First-principles data

ZrCuNaS3 (Cmcm) was studied in r²SCAN, where its volume equals 19.6 Å³ per atom.

RhO2H (P213) was studied in r2SCAN+D4, where its volume equals 7.7 Å³ per atom.

Within r2SCAN+U, MnBe2F6 (C2/c) is found to have a volume of 11.9 Å³ per atom.

Within GGA-PBEsol, MnBO3 (Pnma) is found to have a volume of 8.9 Å³ per atom.

Ba2MnFeO5 (Cc) was studied in r²SCAN, where its volume equals 14.2 Å³ per atom.

Within GGA-PBEsol, CaNaCl3 (Cmcm) is found to have a volume of 26.4 Å³ per atom.

Experiment gives PtLi (P-6m2) a volume of 13.62 Å³/atom (diffraction). Within GGA-PBE, PtLi (Fd-3m) is found to have a volume of 14.5 Å³ per atom.

Within r²SCAN, GaCoTi2 (F-43m) is found to have a volume of 14.1 Å³ per atom.